[r²SCAN] MnAlB (space group C2/m), (010) surface, 8.7 Å film: calculated electronic band gap = 0.00 eV
[r²SCAN] Nb2CN (space group Cmc21), (110) surface, 4.1 Å film: calculated electronic band gap = 0.00 eV
[evGW@r2SCAN] RbBr (rubidium bromide) (space group R3m, No. 160): calculated electronic band gap = 7.34 eV; vs experiment: RbBr (Fm-3m): optical gap 6.6 eV (lowest absorption peak)
[HSE12s] (010) Cd1 Cl3 F1 Rb2 surface (space group Immm, No. 71), 12.9 Å thin film: calculated electronic band gap = 4.98 eV